Benchmark for C26H10F8 (P-1)

Volume: calculated: r²SCAN+rVV10 10.27 Å³/atom | experiment: 10.84 Å³/atom (120 K, diffraction)